CsCuBr3 (space group I4/mmm, No. 139), +1.6% strain applied along the [001] axis
functional: HLE16
theoretical band gap: 0.34 eV
measured: unstrained CsCuBr3 (orthorhombic, face-sharing octahedral dimers, C2221): band gap 1.8 eV (powder, 300 K, diffuse reflectance UV-Vis)

Ta3Co4Ge2Si2 (space group Immm), on the lattice of Zr3Co4Ge2Si2
functional: HSE06
theoretical band gap: 0.00 eV

InGaSe2 (space group P42/m)
functional: HSE06
mean atomic volume: 38.8 A^3/atom

B3P2As (space group Pmm2, No. 25)
functional: GFN1-xTB (tight binding)
hole conductivity effective mass (directional harmonic mean): 0.222 m_e
VRH shear modulus G: 132.7 GPa
isotropic Young's modulus in the Voigt–Reuss–Hill (VRH) scheme: 311.5 GPa
Voigt-Reuss-Hill Poisson ratio ν_VRH: 0.174
empirically estimated Vickers hardness: 20.04 GPa

Nb2CSe2 (space group R-3m, No. 166), -1% equibiaxial strain in (0001)
functional: OFR2
remark: doubtful: the average over energy may be far from the value at the Fermi level itself, and can even change the other way
electronic density of states near the Fermi level (within about 0.2 eV): 0.219 states/eV per atom

Ga5AsSb4 (space group I-4, No. 82)
functional: SevenNet-0+D3(BJ) (machine-learned potential)
ΔHf: -0.12 eV/atom

TiNbNi2Cu2 (space group P-3m1, No. 164)
functional: RPA@r2SCAN
ΔHf: -0.11 eV/atom

NiCo4Ga3 (space group P4/mmm, No. 123)
functional: PET-OMat-S (machine-learned potential)
mean atomic volume: 11.7 A^3/atom

MgSc2Ir (space group P4/mmm, No. 123)
functional: PBEsol
remark: without LO-TO splitting
top zone-centre optical mode: 260 cm^-1

C16H11ClO (space group P1, No. 1), +2.25% [010] uniaxial strain, lateral dimensions fixed
functional: r2SCAN+rVV10
theoretical band gap: 2.39 eV

Ir4CuAuZn6 (space group C2/m), Immm order
functional: vdW-DF2
electronic density of states near the Fermi level (within about 0.4 eV): 0.258 states/eV per atom

NiTi (space group P-3, No. 147), -1% equibiaxial strain in (0001)
functional: PBEsol
mean atomic volume: 13.0 A^3/atom
measured: unstrained NiTi (P-3): volume 13.66 Å³/atom (diffraction)